| crystal | space group | case | theory | calculated smallest valence-to-conduction band gap at the same k-point [eV] | experiment |
|---|---|---|---|---|---|
| Pb₄SSeTe₂ | R3m, no. 160 | - | B3LYP | 2.199 | - |
| YKS₂ | R-3m, no. 166 | pressurized to 2 GPa | DFT (PBE) | 2.965 | - |
| SnHfO₄ | P-4m2, no. 115 | - | GW (G0W0 from PBE) | 3.033 | - |
| SnSi₇Ge₈ | P-4m2, no. 115 | strained +3% in shear between [001] and [100] | B3LYP | 1.411 | - |
| SnSiO₄ | Cmmm, no. 65 | (010) plane strained biaxially by +1.5%, remaining dimensions unchanged | DFT (PBE) | 1.492 | - |
| SnGeSTe | R3m, no. 160 | - | HSE06@PBE | 0.180 | - |
| rock-salt cesium fluoride | Fm-3m, no. 225 | - | PBE0 | 8.293 | - |
| Si2GeO6 | C222 | - | DFT-LDA | 4.562 | - |
| Al₂TeSe | P3m1, no. 156 | - | r2SCAN+D3(BJ) | 1.900 | - |
| Na₅Cl₃I₂ | C2/m, no. 12 | -1% equibiaxial strain in (001) | HSE06@PBE | 4.410 | - |
| BiLi₂SbO₆ | P4/m, no. 83 | pressurized to 12 GPa | HSEsol | 1.951 | - |
| cubic indium oxide | - | (001) plane strained biaxially by -3%, remaining dimensions unchanged | DFT (PBEsol) | 1.312 | unstrained In2O3 (Ia-3): band gap 2.6 eV |
| ZnBa₂Sb₂ | Ibam, no. 72 | - | HSE06@PBE | 0.952 | - |
| In₂ClBr | - | 2D sheet, +3% in-plane biaxial strain | r2SCAN meta-GGA | 2.837 | - |
| Ge₃Si₃N₈ | P31c, no. 159 | (0001) plane strained biaxially by +3%, remaining dimensions unchanged | PBE0@PBE | 5.113 | - |
| PbZrS₄ | P3m1, no. 156 | - | DFT (PBE) | 0.771 | - |
| ZrAlLaO₅ | Amm2, no. 38 | pressurized to 6 GPa | MS2 | 3.856 | - |
| cuprite cuprous oxide | - | -1.5% equibiaxial strain in (001) | DFT (PBEsol) | 0.520 | unstrained Cu2O (Pn-3m): band gap 2.2 eV (0 K) |
| MoWS₄ | - | 2D sheet | DFT (PBEsol) | 1.819 | - |
| MoSnS₄ | P-6m2, no. 187 | - | PBE0 | 2.128 | - |
| rock-salt lead telluride | - | under uniaxial strain of -1.2% in the [001] direction | PBE0@PBE | 1.533 | unstrained PbTe (rocksalt, Fm-3m): smallest direct gap 0.32 eV (300 K) |
| Hf₂ZrPb₃O₉ | P4/mmm, no. 123 | pressurized to 10 GPa | DFT (PBEsol) | 2.343 | - |
| MgBe₃O₄ | I-42m, no. 121 | -1.5% equibiaxial strain in (100) | r2SCAN+D3(BJ) | 6.790 | - |
| Ga₃InN₄ | P3m1, no. 156 | - | PBE0@PBE | 2.274 | Ga3InN4 (alloy, P63mc): band gap 2.55 eV (film, 105 nm, 295 K, optical transmission) |
| Ba2SnTiO6 | P4mm | +4.5% shear strain between [001] and [100] | GW (G0W0 from PBE) | 4.688 | - |
| gallium nitride (GaN) | P6₃/mmc, no. 194 | - | B3LYP | 2.761 | GaN (P63mc): band gap 3.39 eV (300 K) |
| WGeO₄ | R-3m, no. 166 | - | r2SCAN meta-GGA | 2.507 | - |
| In3AlGaAs5 | Cm | +0.5% uniaxial strain along [010] | HSE06@PBE | 0.843 | - |
| HfSn2GeO8 | Cmm2 | - | HSE06@PBE | 3.643 | - |
| Mo₂SSe₃ | P2/m, no. 10 | - | HSE06@PBE | 1.669 | - |
| MgSnS₂ | P4mm, no. 99 | - | HSE06@PBE | 2.097 | - |
| Li2CuClBr2 | P3m1 | - | PBE+D3(BJ) | 2.228 | - |